DFT results

| Compound | Symmetry | Case | lab value | Method | Remark | Result |
|---|---|---|---|---|---|---|
| SrAg2SnS4 | I222 | - | - | DFT (PBEsol) | - | calculated band gap 0.00 eV |
| CsInBiH | P3m1 | -2% biaxial strain parallel to (0001) | - | DFT (r2SCAN) | - | median energy of optical transitions 2.835 eV; strain-induced change in total energy 5.122 meV/atom; direction-averaged in-plane stress σip (positive for tension) -1.178 GPa |
| AlBiTe | Pnma | - | - | DFT (PBEsol) | - | V/N 30.4 A^3/atom |
| BaLaFeTaO6 | I-4 | ε_[100] = -0.8%, uniaxial | - | DFT (r2SCAN) | - | net magnetization 0.40 μB/atom |
| CaGaP2O8 | C2/m | at the lattice parameters of BaGaP2O8 | - | LAK | - | calculated band gap 0.00 eV |
| Zn2SnGeN4 | Pmn21 | +2.25% biaxial strain parallel to (010) | - | hybrid DFT (HSE06) | - | calculated min. direct gap 1.823 eV; strain-induced change in total energy 12.58 meV/atom; direction-averaged in-plane stress σip (positive for tension) 7.207 GPa |
| C10H8Br2Cl2N2Pd | P-1 | pressure: 2 GPa | - | rVV10 | doubtful | me* 4.87 mₑ |
| Pt3Ni4Cu | I4/mmm | - | - | hybrid DFT (HSE06) | - | calculated band gap 0.00 eV |
| C2H4O2SSe | Pc | - | - | HSE06+D3 | - | calculated min. direct gap 4.653 eV; harmonic average of the effective mass of holes over crystal directions 1.688 mₑ |
| Ga2Al4P3As3 | Pm | -1% biaxial strain parallel to (001) | - | GFN1-xTB (tight binding) | - | strain-induced change in total energy 1.979 meV/atom; direction-averaged in-plane stress σip (positive for tension) -1.478 GPa |
| Cu4In3Sn3 | P3m1 | - | - | PET-OMat-S (machine-learned potential) | - | Voigt–Reuss–Hill shear modulus 20.89 GPa; Hill-averaged Young's modulus 56.63 GPa; elastic constant C11 86.96 GPa; elastic constant C12 57.76 GPa; elastic constant C13 48.53 GPa; elastic constant C33 104.3 GPa |
| NbVN2 | Pmm2 | - | - | DFT (PBEsol) | - | V/N 9.5 A^3/atom |
| BaPtGe2 | R-3m | - | - | r2SCAN+rVV10 | - | V/N 23.4 A^3/atom |
| CdSnSeTe | Amm2 | - | - | SOGGA11 | - | calculated band gap 0.00 eV |
| Sr2Pt3AuSn4 | P-4m2 | - | - | DFT (r2SCAN) | - | V/N 23.6 A^3/atom |
| ZrTiN2 | Cm | - | - | hybrid DFT (HSE06) | - | calculated band gap 0.00 eV |
| NaCrO2 | C2/m | - | NaCrO2 (R-3m): formation enthalpy -876.5 kJ/mol (298 K, Kubaschewski's thermochemical tables) | SCAN+rVV10 | doubtful: it includes the strain energy of another functional's geometry | E_f -2.40 eV per atom |
| RbAgHgS2 | I-4m2 | - | - | mBEEF | - | me* 0.24 mₑ |
| Ti3NiS6 | R-3 | -3% uniaxial strain along [1-100] | unstrained Ni0.3333TiS2 (alloy): band gap 0 eV (a metal, no gap) | PBEsol+DMFT | - | calculated band gap 0.00 eV |
| Fe3Si | Fm-3m | - | shear modulus 88 GPa (experimental value quoted from Rausch and Kayser), Young's modulus 200 GPa (polycrystal, 293 K, flexural resonance), C11 232 GPa (single crystal, 293 K, ultrasonic) | DFT (PBEsol) | - | average DOS within approximately ±0.2 eV of the Fermi level 0.906 states/eV per atom; average electron speed at the Fermi level 2.090 10⁵ m/s; spin polarization near EF 13.46 %; Voigt–Reuss–Hill shear modulus 111.6 GPa; Hill-averaged Young's modulus 287.6 GPa; elastic constant C11 310.4 GPa |
| Ba2Sr2Se3Te | Pmmm | - | - | DFT-LDA | - | calculated band gap 1.67 eV |
| SnGeTe3 | P-31m | - | - | hybrid DFT (HSE06) | - | average DOS within approximately ±0.2 eV of the Fermi level 0.317 states/eV per atom |
| HfN | P-62m | -1.5% biaxial strain parallel to (0001) | unstrained HfN (NaCl type, Fm-3m): density 13.8 g/cm³ (X-ray density) | DFT (r2SCAN) | - | unit cell dimension a 5.298 Å; c lattice constant 3.047 Å; mass per unit volume 12.95 g cm⁻³; average nearest-neighbour interatomic distance 2.179 Å; minimum first-shell distance around Hf 2.163 Å; distance from hafnium to the furthest atom in its first coordination sphere 2.213 Å |
| FeCoPt5 | R3m | ε_[0001] = +1%, uniaxial | - | DFT (r2SCAN) | - | average DOS within approximately ±0.2 eV of the Fermi level 0.809 states/eV per atom; spin polarization near EF -30.28 %; maximum site-projected spin moment 3.213 μ_B |
| La4Ge2SSe | P2/m | - | - | DFT (PBEsol) | - | V/N 27.9 A^3/atom |
| Ta5Cr4Mo | P4/mmm | - | - | DFT (PBEsol) | - | average DOS within approximately ±0.2 eV of the Fermi level 0.905 states/eV per atom; Voigt–Reuss–Hill shear modulus 70.07 GPa; Hill-averaged Young's modulus 191.4 GPa; elastic constant C11 383.1 GPa; elastic constant C12 158.7 GPa; elastic constant C13 166.2 GPa |
| Rh2O3(II)-type Fe2O3 | Pbcn | -2.25% biaxial strain in the (100) plane | unstrained Fe2O3 (phase not stated): saturation moment per atom 0.48 μB (saturation moment at 0 K, printed per Fe atom, ferromagnetic form) | DFT (r2SCAN) | - | net magnetization 2.00 μB/atom |
| TaMo2Si3C6 | P3m1 | - | - | MACE-MPA-0 (machine-learned potential) | - | V/N 11.7 A^3/atom |
| In4Ga2Se5S | P3m1 | ε_[1-100] = -2.4%, uniaxial | - | BLYP+D3(BJ) | - | calculated band gap 0.72 eV |
| RuCo2PtRh2Al6 | Pmm2 | - | - | DFT (r2SCAN) | - | E_f -0.88 eV per atom |
| CaAuP | I-4m2 | - | - | DFT (PBEsol) | - | B0 81 GPa |
| Sr4Ni3PtIn4 | Pm | - | - | MACE-MPA-0 (machine-learned potential) | - | E_f -0.39 eV per atom |